Simulation summary

| Compound | Symmetry | System | expt. | Functional | Remark | Result |
|---|---|---|---|---|---|---|
| orthorhombic AlCuAg2 | Pmmm | - | - | DFT-HSE06 | - | enthalpy of formation 0.0 eV per atom |
| rhombohedral GaIn2Y2N5 | R-3m | - | - | DFT-r2SCAN | - | lowest zone-centre optic mode frequency (negative when imaginary) 54.32 cm-1 |
| orthorhombic K2P2SO5 | Imm2 | - | - | SevenNet-l3i5 (machine-learned potential) | without LO-TO splitting | top zone-centre optical mode 1182 cm-1 |
| tetragonal CoCdOS | P4/nmm | - | - | DFT-PBEsol | - | calculated band gap 0.0 eV |
| Be2SnGeAs4 | I-4 | +2% biaxial strain in the (001) plane | - | DFT-PBEsol | - | volume 21 A^3/atom |
| trigonal Ge2Sn4Se5Te | P3m1 | -1% biaxial strain in the (11-20) plane | - | N12 | - | total energy per atom referenced to zero strain 1.370 meV atom⁻¹; average in-plane stress (σxx + σyy)/2 (tensile > 0) -0.689 GPa |
| monoclinic CuAu2FrTe2 | C2/m | - | - | DFT-HSE06 | - | calculated direct band gap 1.711 eV |
| Ga2AsSb | P-4m2 | +2.25% biaxial strain in the (001) plane | - | DFT-PBEsol | without LO-TO splitting | top zone-centre optical mode 240 cm-1 |
| BaInAlGe2 | P3m1 | - | - | PET-OMat-S (machine-learned potential) | - | lowest zone-centre optic mode frequency (negative when imaginary) 47.84 cm-1 |
| tetragonal InCuMg2Se4 | I-42m | - | - | DFT-HSE06 | - | calculated band gap 1.9 eV |
| tetragonal HfCu2MgTe4 | I-42m | -2% biaxial strain in the (001) plane | - | DFT-PBEsol | without LO-TO splitting | top zone-centre optical mode 255 cm-1 |
| tetragonal Ga4Mg4PN3 | I4mm | - | - | PET-OMAD-S (machine-learned potential) | - | enthalpy of formation -0.4 eV per atom |
| orthorhombic Mo4VNb | Cmmm | - | - | DFT-PBEsol | - | density of states N(E) averaged over approximately EF ± 0.2 eV 0.509 states/eV per atom; Hill-averaged shear modulus GH 106.5 GPa; VRH Young's modulus 279.6 GPa; ħω_p (directional average) 7.038 eV; (ρλ)_avg over directions 7.837 10⁻¹⁶ Ω m²; VRH Poisson's ratio 0.314 |
| tetragonal InLiS2 | I4_1/amd | - | InLiS2 (Pna21): band gap 3.56 eV (295 K, optical transmittance) | MS2 | - | calculated band gap 1.4 eV |
| orthorhombic Li2KSb | Pmmn | - | - | DFT-PBEsol | - | hole eff. mass (directional harmonic avg.) 0.342 mₑ; Hill-averaged shear modulus GH 11.71 GPa; VRH Young's modulus 28.74 GPa; VRH Poisson's ratio 0.227; aggregate compressional wave velocity VP 3.502 km s⁻¹ |
| tetragonal IrLaAs | I4_1md | +2% biaxial strain in the (100) plane | - | MN15-L | - | density of states N(E) averaged over approximately EF ± 0.2 eV 0.516 states/eV per atom |
| trigonal SnSi5C6 | P3m1 | - | - | DFT-HSE06 | - | calculated direct band gap 3.425 eV |
| hexagonal AgScO2 | P6_3/mmc | - | - | vdW-DF-cx | - | electron effective mass 0.56 mₑ |
| tetragonal AlGe2Sb | I-42d | on the lattice of GaGe2Sb | - | SevenNet-l3i5 (machine-learned potential) | without LO-TO splitting | top zone-centre optical mode 305 cm-1 |
| tetragonal GaAlBaTe4 | P-42m | - | - | DFT-HSE06 | - | highest Γ-point phonon frequency of the simulation cell 336.2 cm-1; energy relative to the composition-weighted average of BaAl2Te4 and BaGa2Te4 in their P4/nbm forms 0.984 meV atom⁻¹ |
| In5P2As3 | Cm | at 6 GPa | In5P2As3 (alloy, F-43m): band gap 0.79 eV (film, 77 K, photoluminescence) | TASK | - | calculated band gap 1.5 eV |
| hexagonal AlTiC2 | P-6m2 | - | - | DFT-PBEsol | - | bulk modulus 182 GPa |
| tetragonal NiPd4 | I4/mmm | - | - | DFT-PBEsol | without LO-TO splitting | top zone-centre optical mode 247 cm-1 |
| tetragonal GaAl3Mn4Ge4 | I4mm | - | - | PET-OMat-S (machine-learned potential) | - | enthalpy of formation -0.2 eV per atom |
| orthorhombic Ga5AlMg2Ba2 | C222 | - | - | DFT-HSE06 | - | calculated band gap 0.0 eV |
| hexagonal Sn3Ir2Sc3 | P-62m | - | - | PET-OMat-S (machine-learned potential) | without LO-TO splitting | top zone-centre optical mode 237 cm-1 |
| cubic Mo3P | Pm-3n | - | - | DFT-r2SCAN | - | e-ph coupling constant 0.870; average distance an electron travels between collisions at 300 K 3.703 nm |
| tetragonal Pt2Ge | I4/mmm | - | - | HSE12 | - | calculated band gap 0.0 eV |
| tetragonal VBiO4 | I4_1/amd | on the lattice of YVO4 | - | DFT-r2SCAN | - | calculated direct band gap 2.461 eV |
| rhombohedral OsThH6 | R-3m | at 4 GPa | - | SevenNet-l3i5 (machine-learned potential) | - | lowest zone-centre optic mode frequency (negative when imaginary) -172.3 cm-1 |
| orthorhombic BiSbS2F2 | Pmn2_1 | - | - | rVV10 | - | lowest zone-centre optic mode frequency (negative when imaginary) -76.81 cm-1 |
| orthorhombic FeNbHf | Imma | on the lattice of TaNbFe | - | PET-OMat-S (machine-learned potential) | - | lowest zone-centre optic mode frequency (negative when imaginary) 71.91 cm-1 |